DFT results

| crystal | space group | experiment | theory | remark | result |
|---|---|---|---|---|---|
| rhombohedral La2Pd6BAs | No. 166 | - | r²SCAN | - | worst-axis resistivity scaling figure of merit ρ_0 × λ 34.2 ×10⁻¹⁶ Ω m² |
| orthorhombic Ni3Pt | No. 59 | - | r²SCAN | - | shortest Ni–Ni distance 2.50 Å; Ni–Pt nearest-neighbor distance 2.55 Å |
| trigonal PaV(PO4)2 | No. 164 | - | r2SCAN+U | - | net spin moment 0.00 μB/atom |
| tetragonal CaZnGaAl2 | No. 107 | - | r²SCAN | - | worst-axis resistivity scaling figure of merit ρ_0 × λ 64.4 ×10⁻¹⁶ Ω m² |
| rhombohedral La8Bi3Te4Se | No. 166 | - | r2SCAN+rVV10 | - | mean energy of the filled selenium 4p states measured from the Fermi level -4.31 eV |
| monoclinic Y6BiSe3S2 | No. 12 | - | r²SCAN | - | interband contribution to ε_2 at 0.5 eV 59; interband contribution to ε_2 at 0.75 eV 47; interband contribution to ε_2 at 1 eV 22; interband contribution to ε_2 at 1.25 eV 13; interband contribution to ε_2 at 1.5 eV 7.6; interband contribution to ε_2 at 2 eV 4.5 |
| CaPt2InGe | P4/nmm | - | r²SCAN | - | average Bader volume of Ca 13.9 Å³; average Bader volume of Pt 25.7 Å³; average Bader volume of In 19.6 Å³; average Bader volume of Ge 15.9 Å³ |
| monoclinic WTeSe | No. 12 | - | r2SCAN+rVV10 | - | worst-axis resistivity scaling figure of merit ρ_0 × λ 133 ×10⁻¹⁶ Ω m² |
| monoclinic Cs3Rb2KF6 | No. 12 | - | r2SCAN + spin-orbit coupling | - | valence-band spin splitting Δ_v 0.00 meV; linear-in-k valence-band spin-splitting parameter 0.00 eV Å; conduction-band spin splitting 0.00 meV; spin-splitting strength α in the conduction band 0.00 eV Å |
| rhombohedral Mg2In3CrS8 | No. 166 | - | r2SCAN shifted to the HSE06 gap | - | n_o(589 nm) 2.56; refractive index n in the crystallographic c direction at λ = 589 nm 2.62 |
| tetragonal Sc2Rh4Ir2C | No. 139 | - | r²SCAN | - | Fermi-level density of states 0.48 per eV per atom |
| Cu2Te2O5Cl2 | P-4 | - | r2SCAN+U | - | V_zz(Cu) -12.3 ×10²¹ V/m²; EFG asymmetry parameter η at the Cu site 0.25; size of the Cu NMR quadrupolar coupling C_Q 65.3 MHz; highest-frequency Cu NQR line 33.0 MHz; V_zz(Te) -47.5 ×10²¹ V/m²; EFG asymmetry parameter η at the Te site 0.44 |
| low-temperature monoclinic sodium dodecahydrododecaborate | - | - | r²SCAN | - | stiffness coefficient c11 16.4 GPa; stiffness coefficient c12 7.9 GPa; stiffness coefficient c13 4.7 GPa; stiffness coefficient c22 27.3 GPa; stiffness coefficient c23 14.8 GPa; stiffness coefficient c33 37.8 GPa |
| monoclinic Ca2PdInO6 | No. 14 | - | r²SCAN | - | slope of ln(magnetic moment) vs. ln(volume) 0.46; bulk modulus (K) 154 GPa |
| hexagonal Sr4Zn3Si5 | No. 187 | - | r²SCAN | - | interband contribution to ε_2 at 0.5 eV 9.3; interband contribution to ε_2 at 0.75 eV 5.8; interband contribution to ε_2 at 1 eV 6.4; interband contribution to ε_2 at 1.25 eV 17; interband contribution to ε_2 at 1.5 eV 14; interband contribution to ε_2 at 2 eV 13 |
| hexagonal CA6 (CaAl12O19) | No. 186 | - | r²SCAN | - | ab-plane hole mass 1.2 m_0 |
| orthorhombic PbHoCuSe3 | No. 62 | - | HSE06 | 4f levels left out | theoretical energy gap 2.05 eV |
| monoclinic Cs2PuV3F12 | No. 12 | - | r2SCAN+U | - | Pu magnetic moment 4.40 μ_B |
| monoclinic Ca2Bi2O2S3 | No. 12 | - | r²SCAN | - | K_0 51 GPa |
| tetragonal Ba5Mg4In4 | No. 87 | - | r²SCAN | - | In magnetic moment 0.08 μ_B |
| Na5SrCl7 | Cmcm | - | r²SCAN | - | hole effective mass along the c axis 2.4 m_0; m_h* along b 4.5 m_0; m_h* (∥ a) 5.2 m_0 |
| tetragonal Fr3Ag2Br7 | No. 139 | - | r2SCAN+rVV10 | - | unscreened intraband plasma energy 2.23 eV; smallest principal value of unscreened ħω_p 0.21 eV; lowest plasmon frequency 1.79 eV; width of the transparency window above the plasmon 0.00 eV; α_s (opaque sample) 71 %; fraction of daylight transmitted by a 10-nm-thick film 94 % |
| Ca2Pd6SiP | Pmmn | - | r²SCAN | - | Ca-3d N(E_F) per eV per Ca atom 0.15; Pd-4d N(E_F) per eV per Pd atom 0.24; Si-3p N(E_F) per eV per Si atom 0.58; P-3p N(E_F) per eV per P atom 0.50 |
| orthorhombic Rb5O2F | No. 63 | - | r2SCAN+rVV10 | - | Rb–O nearest-neighbor distance 2.68 Å; Rb–F nearest-neighbor distance 2.80 Å |
| tetragonal NiAu2Sn2 | No. 141 | - | r²SCAN | - | bandwidth of hyperbolic dispersion 0.00 eV; absorptive part ε_2 of the interband dielectric function averaged from 800 to 2500 nm 47 |
| orthorhombic trivanadium heptoxide (V3O7) | No. 59 | - | r2SCAN+U+rVV10 | - | hydrostatic pressure coefficient of the energy gap -17.2 meV/GPa; theoretical slope of E_g versus the natural logarithm of volume 0.85 eV; theoretical direct-gap volume deformation potential a_V 0.79 eV; slope of ln(magnetic moment) vs. ln(volume) 0.07; bulk modulus (K) 49.2 GPa |
| rhombohedral Mg2Pd4AuBi | No. 166 | - | r²SCAN | - | interband contribution to ε_2 at 0.5 eV 78; interband contribution to ε_2 at 0.75 eV 43; interband contribution to ε_2 at 1 eV 28; interband contribution to ε_2 at 1.25 eV 22; interband contribution to ε_2 at 1.5 eV 17; interband contribution to ε_2 at 2 eV 13 |
| hexagonal silver monofluoride (AgF) | No. 193 | - | r2SCAN + spin-orbit coupling | - | valence-band spin splitting Δ_v 0.00 meV; linear-in-k valence-band spin-splitting parameter 0.00 eV Å; conduction-band spin splitting 0.00 meV; spin-splitting strength α in the conduction band 0.00 eV Å |
| μ-Ta6Fe7 | - | Young's modulus = 269 GPa (nanoindentation) | r²SCAN | - | modulus of elasticity in shear 103 GPa; Young modulus 261 GPa; Poisson ratio (ν) 0.27; theoretical density 13.2 g/cc; bulk modulus (K) 192 GPa; universal elastic anisotropy index 0.16 |
| VCrRu | Amm2 | - | r²SCAN | - | stiffness coefficient c44 98.0 GPa; stiffness coefficient c55 108 GPa; stiffness coefficient c66 117 GPa |
| Sr2PbTe3 | Immm | - | r2SCAN+rVV10 | - | electron effective mass m* 0.19 m_0 |
| monoclinic Y4Rh2InGe4 | No. 12 | - | r²SCAN | - | Y 4d orbital occupancy per atom 2.1; mean energy of the filled yttrium 4d states measured from the Fermi level -2.43 eV; Rh 4d orbital occupancy per atom 8.3; mean energy of the filled rhodium 4d states measured from the Fermi level -2.79 eV; In 5s orbital occupancy per atom 1.1; mean energy of the filled indium 5s states measured from the Fermi level -6.00 eV |